Computed values

| Formula | Symmetry | System | Functional | Remark | E_vac − E_F [eV] | experiment |
|---|---|---|---|---|---|---|
| Co₂B | I4/mcm | (101) surface plane, 4.8 Å film | DFT (PBEsol) | - | 4.9 | - |
| TiPtGe2 | Pmn21 | (100) surface, 5.5 Å film | DFT (PBEsol) | - | 4.5 | - |
| B₂CTe | - | Sb_{Te} in a sheet, 11.1% Sb | DFT (PBE) | doubtful | 3.1 | - |
| MoW₂Si₆ | C222 | (001) surface plane, 6.6 Å film | DFT (PBEsol) | - | 4.3 | - |
| B20 RhSi | - | (001) surface plane, 7.1 Å film | HSE06 hybrid DFT | - | 4.8 | - |
| ZrC | - | thin film exposing the (001) face, about 12 Å thick, with Nb for the outermost Zr | DFT (PBEsol) | - | 3.9 | - |
| Tl₃Gd | Pm3̄m | (111) surface plane, 5.5 Å film | DFT (PBE) | - | 3.4 | - |
| ReGe₂ | C2/m | (100) surface plane, 8.0 Å film | r2SCAN meta-GGA | - | 4.8 | - |
| WSiGe | Cmmm | (010) surface plane, 4.0 Å film | RPBE | - | 4.3 | - |
| MnNbGe₄ | - | thin film exposing the (100) face, about 8 Å thick ({001} on the underlying tetragonal axes) | r2SCAN meta-GGA | doubtful | 4.6 | - |
| Ga₃Co | P4₂/mnm | (100) surface plane, 9.4 Å film | DFT (PBE) | - | 4.4 | - |
| Hf3SnSe8 | P-3m1 | sheet, 1 layer | r2SCAN+rVV10 | - | 6.1 | - |
| B1 InP | - | (110) surface plane, 5.8 Å film | revPBE | - | 4.5 | InP (F-43m): work function = 4.65 eV ((110) face) |
| AgCaAs | P6₃/mmc | (112̄0) surface plane, 11.1 Å film | DFT (PBEsol) | doubtful | 4.1 | - |
| Te | Pm3̄m | (111) surface plane, 7.3 Å film | r2SCAN meta-GGA | - | 4.7 | Te (phase not stated): work function = 4.95 eV (listed as electronic, not thermal, work function) |
| HfTiCN | R3m | (112̄0) surface plane, 9.5 Å film | DFT (PBEsol) | - | 3.4 | - |